## Zr4NiGa in P4/mcc
r2SCAN meta-GGA results
volume per atom: 19.4 A^3/atom

## Mn3Si4 in I4/mmm, (001) surface, 9.2 Å film
HSEsol results
average DOS within approximately ±0.2 eV of the Fermi level: 0.217 states/eV per atom
spin polarization near the Fermi level: -10.42 %
highest spin magnetic moment among all atomic sites: 1.030 μ_B

## YScIn2N4 in P4mm, (110) surface plane, 4.7-Å-thick slab
HSE06 hybrid DFT results
surface energy per unit area: 0.91 J m⁻²

## SrCu in Pnma, La(Sr) defect (7-fold site), 1-in-16 replacement
HSEsol results
average DOS within approximately ±0.4 eV of the Fermi level: 0.501 states/eV per atom

## La2NiPtPd4B in I4mm
MACE-MPA-0 (machine-learned potential) results
incompressibility: 118 GPa

## TaRu3IrCo3 in P-4m2, neutral Co vacancy (next to 4 Co, 4 Ir and 4 Ru), 32-atom cell
r2SCAN meta-GGA results
mean outward NN displacement Δr around the defect: -0.018 Å
max. displacement of host atoms: 0.093 Å

## Ta4IrC2 in Cmcm, V(Ta)^{0} defect (4-fold site), relative to the pure elements, supercell of 42 atoms
r2SCAN meta-GGA results
ΔEf: 4.64 eV

## manganese disilicide in I4/mmm, (001) surface plane, 11.0-Å-thick slab
BLYP+SOC results
magnetization M: 0.12 μ_B/atom

## Rb4In2S5 in P-1
HSE06 hybrid DFT results
lattice parameter along the a axis: 7.718 Å
b lattice parameter: 9.448 Å
unit-cell parameter c: 10.94 Å

## Au2Ga2Sn in P63/mmc, (0001) surface plane, 12.8-Å-thick slab
HSE06 hybrid DFT results
E_vac − EF: 4.09 eV

## zinc metatitanate in Cmc21, (010) surface plane, 13.7-Å-thick slab
r²SCAN+rVV10 results
electron affinity χ: 3.79 eV

## SrNi2Sb2 in P4/nmm, (100) surface plane, 6.7-Å-thick slab
PET-OMat-S (machine-learned potential) results
surface energy per unit area: 0.67 J m⁻²

## BaZn2Al in R3m
r²SCAN+D4 results
calculated electronic band gap: 0.00 eV

## CaTlTeI in R3m, atomically thin sheet, number of layers: 1
HISS results
remark: doubtful
IP: 6.74 eV

## Bi3SbS2Te4 in Pm, sheet, 2 layers
r²SCAN+D3(BJ) results
remark: doubtful
IP: 4.88 eV

## Ni5Pd3Cu4Sn4 in Pmmm
r2SCAN meta-GGA results
E_f: -0.13 eV/atom

## Mg2Ga3AlO8 in R3m, Mg(Ga)^{0} defect, calculated in a cell of 28 atoms
r2SCAN meta-GGA results
calculated largest energy gap near the Fermi level: 3.983 eV
calculated E_gap (HOMO-LUMO): 0.000 eV

## ScRhZn4 in F-43m, V(Rh)^{0} defect, calculated in a cell of 24 atoms
GGA-PBEsol results
highest spin magnetic moment among all atomic sites: 0.082 μ_B

## Sc8TeSe7 in C2/m
r2SCAN meta-GGA results
average DOS within approximately ±0.4 eV of the Fermi level: 0.552 states/eV per atom
ΔE_mix vs. P63/mmc ScTe and P63/mmc ScSe: 24.56 meV/atom

## Ti6NO2 in P-31m, (11-20) surface, 10.2 Å film
r2SCAN meta-GGA results
⟨dNN⟩: 2.039 Å
slab thickness d between the centres of the outermost atoms: 8.967 Å
minimum atomic pair distance r_min: 1.964 Å

## Au7Bi in Fm-3m, Sn(Bi) defect, 1-in-4 replacement
GGA-PBEsol results
average DOS within approximately ±0.4 eV of the Fermi level: 0.342 states/eV per atom

## PdNi4 in I4/mmm, (110) surface plane, 9.0-Å-thick slab
r2SCAN meta-GGA results
E_vac − EF: 4.86 eV

## VPt3 in Pm-3m
HSE06 hybrid DFT results
average DOS within approximately ±0.2 eV of the Fermi level: 0.526 states/eV per atom
spin polarization near the Fermi level: 17.75 %
highest spin magnetic moment among all atomic sites: 1.865 μ_B
measured: VPt3 (phase not stated): ordered moment 1 μB (for V, 1.7 K, atomically ordered)

## copper indium disulfide in Pna21
DFT-LDA results
remark: doubtful: it includes the strain energy of another functional's geometry
E_f: -0.56 eV/atom
measured: CuInS2 (I-42d): formation enthalpy -222 kJ/mol (give or take 0.034, from 902 to 1,110 K, by Knudsen-cell mass spectrometry)